First-principles data

BC2N (Pmm2, orthorhombic), uniaxially strained by +3% along [010]; GW (G0W0@PBE); calculated lowest direct bandgap 2.814 eV
hcp Ru (P63/mmc), +1.5% biaxial strain in the (10-10) plane; GFN1-xTB (tight binding); E_strain 9.706 meV per atom; half-trace of the in-plane stress tensor (compression negative) 6.561 GPa
zinc-blende AlP (F-43m), +1% biaxial strain in the (001) plane; GFN1-xTB (tight binding); volume per atom 21.7 Å3/atom
TiSiO4 (Cmmm), -0.5% biaxial strain in the (001) plane; PET-OMat-S (machine-learned potential); volume per atom 9.3 Å3/atom
Pd4Se (palladium selenide) (P-421c, tetragonal), under biaxial strain of -0.5% in the (001) plane; r2SCAN; volume per atom 15.8 Å3/atom
In2AlSb3 (P3m1); WC; volume per atom 32.5 Å3/atom
Mo2Ti5C3N4 (Cm, monoclinic), under biaxial strain of +3% in the (001) plane; PBEsol; maximum first-shell Ti–neighbour separation r_max 2.209 Å; perpendicular strain ε_⊥ along the (001) normal -1.901 %
ordered CdSe0.5Te0.5 (P4/mmm, tetragonal), external pressure of 1.5 GPa; LDA; calculated energy band gap 0.00 eV
ZrNbO4 (zirconium niobium oxide) (R-3m, rhombohedral), uniaxially strained by -0.75% along [11-20]; PBEsol; unit-cell edge length c 17.31 Å; crystal density 6.569 g/cm3; mean nearest-neighbor separation 2.145 Å; d_min(Nb–first shell) 2.132 Å; maximum first-shell Nb–neighbour separation r_max 2.157 Å; strain averaged over the two transverse directions 0.312 %
SnCdSi2O7 (C2, monoclinic); PBE; orientationally averaged effective hole mass (harmonic average) 1.894 mₑ
purple plague (AuAl2) (Fm-3m), at 12 GPa; EAM (force field); volume per atom 17.2 Å3/atom; vs observed: AuAl2 (Fm-3m) at ambient pressure: volume = 18.00 Å³/atom (diffraction)
ordered Na0.5Li0.5S (P63/mmc, hexagonal), uniaxially strained by +0.8% along [1-100]; PBEsol; strain averaged over the two transverse directions -0.219 %